Calculated properties

We ran GGA-PBEsol on D022 VNi3 [I4/mmm] (at 6 GPa) and found that its volume is 11 Å³/atom. In experiments on VNi3 (I4/mmm) at ambient pressure, the volume is 11.31 Å³/atom (diffraction).
When tetragonal Na2TiMoO6 [P4/mmm] is calculated with PET-MAD-S 1.6 (machine-learned potential), the volume is 11 Å³/atom.
We ran SevenNet-l3i5 (machine-learned potential) on YSi2TaO8 [I-4m2] (+1% uniaxial strain along [100]) and found that its volume is 11 Å³/atom.
We ran HSEsol on a sheet of CdF2 and found that its computed smallest direct gap is 5.830 eV.
We ran PET-OMAD-S (machine-learned potential) on cubic yttrium dihydride (YH2) [Fm-3m] (using the LaH2 cell parameters) and found that its lowest optical phonon at the zone centre (negative if imaginary) is 650.5 cm⁻¹.
When orthorhombic CGeSi4 [Imm2] ([100] axis strained uniaxially by +1.5%) is calculated with WC, the density of states within about 0.2 eV of the Fermi level is 0.078 states/eV per atom.
When hexagonal NbAl5 [P6322] is calculated with r²SCAN, the bulk modulus is 116 GPa.
When tetragonal GeZrO4 [P-4m2] (at 4 GPa) is calculated with GGA-PBEsol, the computed band gap is 1.1 eV.
When cubic calcium ruthenium trioxide [Pm-3m] is calculated with GGA-PBEsol, the volume is 12 Å³/atom. When CaRuO3 (Pnma) is measured, the volume is 11.29 Å³/atom (diffraction).
We ran MACE-MPA-0 (machine-learned potential) on rhombohedral InScO3 [R3] and found that its bulk modulus is 129 GPa.
We ran GGA-PBE on rhombohedral ScNbC2 [R-3m] (+0.5% biaxial strain parallel to (0001)) and found that its density of states at the Fermi level is 0.157 states/eV per atom, its mean Fermi velocity is 5.445 10⁵ m/s, its energy relative to the unstrained cell is 0.902 meV/atom and its mean in-plane stress, positive in tension is 2.408 GPa.
When rhombohedral cadmium chloride (CdCl2) [R-3m] (+3% biaxial strain parallel to (0001)) is calculated with PBE+D3, the computed band gap is 3.2 eV. Experiment gives unstrained CdCl2 (R-3m) a band gap of 6.4 eV (single crystal, near-normal-incidence reflectance).
When BaMoSe4 [I41/a] is calculated with WC, the formation energy is -0.8 eV/atom.
When Pb3HfTi2O9 [Cmmm] is calculated with r²SCAN, the longest distance from O to its first shell of neighbours is 2.083 Å.
We ran PBE+D4 on InGaSeTe [R3m] (+1.5% biaxial strain in the (0001) plane) and found that its volume is 30 Å³/atom.
When rhombohedral In4BAsSb4 [R-3m] is calculated with PET-OMAD-S (machine-learned potential), the formation energy is 0.2 eV/atom.